Computed values

Compound, Space group, Case, Method, Remark, Result, measured
AlInZn2O5, "P6_3/mmc, no. 194", +2% biaxial (0001) strain at constant perpendicular cell length, WC, -, E(ε) − E(0) 9.950 meV per atom; mean in-plane normal stress in the tension-positive convention 6.633 GPa, -
Ga2Th, "P6/mmm, no. 191", -, r2SCAN, -, volume per atom 22.2 Å^3/atom, volume 22.17 Å³/atom (diffraction)
boron nitride, -, "isolated sheet, biaxial strain ε_∥ = +0.75%", LDA, -, VBM depth below vacuum 6.25 eV, -
Ba3CdF8, Pm, +2.4% uniaxial strain along [100], PBE, -, volume per atom 18.1 Å^3/atom, -
CdZn4S5, P3m1, -, SevenNet-l3i5+D3(BJ) (machine-learned potential), -, volume per atom 20.6 Å^3/atom, -
HfTi2O5, "Cm, no. 8", -, MACE-MPA-0 (machine-learned potential), -, compression modulus 105 GPa, -
Li2SrGa2, I4/mmm, -, PBEsol, -, second-order elastic constant C33 61.93 GPa; second-order elastic constant C44 13.58 GPa, -
Mg3HgO4, Cmmm, -, PBE, doubtful, static dielectric constant 23.7, -
rock salt cadmium(II) sulfide, -, -, LDA, -, compression modulus 93 GPa, "CdS (hexagonal, P63mc): bulk modulus 59 GPa (polycrystal, 293 K)"
CdIn2Se4, P-42m, -0.5% biaxial strain in the (001) plane, mBJ, -, CBM effective mass 0.21 m_0, "unstrained CdIn2Se4 (α, P-42m): electron mass 0.15 m_e (300 K, thermoelectric power)"
MgZnO2, R-3m, +2% biaxial strain in the (0001) plane, revPBE+D3(BJ), -, volume per atom 9.8 Å^3/atom, -
SnSiO4, "Cmmm, no. 65", -3% (001) biaxial strain, PBEsol, -, volume per atom 9.6 Å^3/atom, -
Cr3SiP, P-421m, -, PBEsol, -, magnetic moment 0.16 μB/atom, -
Fe2AsO5, Imma, -, PBEsol, doubtful, average DOS within approximately ±0.4 eV of the Fermi level 0.361 states/eV per atom, -
WMoN2, P-3m1, +0.5% uniaxial strain along [0001], revPBE, -, calculated band gap E_g 0.00 eV, -
Pt3LaB, "P6/mmm, no. 191", -, PET-OMat-S (machine-learned potential), -, polycrystalline shear modulus in the Voigt-Reuss-Hill approximation 44.20 GPa; isotropic Young's modulus in the Voigt–Reuss–Hill (VRH) scheme 111.7 GPa; second-order elastic constant C11 283.2 GPa; second-order elastic constant C12 105.0 GPa; second-order elastic constant C13 45.78 GPa; second-order elastic constant C33 45.98 GPa, -